Calculated properties

ZrOTe (space group P4/nmm), ultrathin sheet, 1 layer by mTASK => electron affinity 3.83 eV
KTaN2 (space group I-42d) by r2SCAN => hole effective mass mh* harmonically averaged over directions 0.968 mₑ
Cd4HgS4Se (space group R3m) by r²SCAN+D3(BJ) => enthalpy of formation -0.71 eV/atom
double perovskite Ca2FeOsO6 (space group P21/c), (010) surface, 11.0 Å film by HSE06 (remark: doubtful) => computed Eg 1.66 eV; vs measured: bulk Ca2FeOsO6 (P21/c): band gap 1.2 eV
CdHgTe2 (space group P3121), neutral Te vacancy, 36-atom cell by PBEsol => computed largest Eg near the Fermi energy 0.804 eV, computed gap between the highest occupied and lowest unoccupied levels 0.804 eV
WTi2O6(10-10) (space group P-31m), 8.6 Å film by r2SCAN => average nearest-neighbor distance 1.909 angstrom, slab thickness d between the centres of the outermost atoms 7.076 angstrom, shortest interatomic distance d_min 1.869 angstrom
NbVN2(1 0 0) (space group Imm2), 8.5 Å film by PBEsol => magnetic moment per atom 0.16 μ_B/atom
PtAg2(0 0 1) (space group P2/m), 12.3 Å film by r2SCAN (remark: doubtful) => work function 4.54 eV
Ga5P3As2 (space group C2), (100) surface, 17.5 Å film by LDA => valence band maximum below the vacuum level 4.84 eV
In7AlSb8 (space group P1), neutral vacant Sb site (site 3 of 8), 32-atom cell by r2SCAN => mean radial shift ⟨Δr⟩ of the defect's first neighbours (negative if inward) -0.298 angstrom, max. displacement of host atoms 0.805 angstrom
HfTiSSe3 (space group Pm), ultrathin sheet, 3 layers by LDA => work function 5.67 eV
ZnSe (space group P4/nmm) by r²SCAN+rVV10 => volume 22.3 A^3/atom; vs measured: ZnSe (F-43m): volume 22.55 Å³/atom (diffraction)
TiMn2Ga5(1 0 0) (space group I4/mmm), 3.8 Å film by PBEsol => γ_surf 1.70 J m-2
SnSi9 (space group I-4), Ga incorporated on the Sn sublattice, 1 in 4 by SCAN (remark: doubtful: it includes the strain energy of another functional's geometry) => energy of substitution 0.18 eV
Nb12Ga6B5C (space group P-31m) by r2SCAN (remark: doubtful) => mixing energy relative to Nb2GaC and Nb2GaB in the P63/mmc structure -9.386 meV/atom
arsenious oxide (space group C2), ultrathin sheet, 2 layers by HSE06+D3 => computed Eg 5.00 eV; vs measured: bulk As2O3 (monoclinic, P21/c): band gap 4.0 eV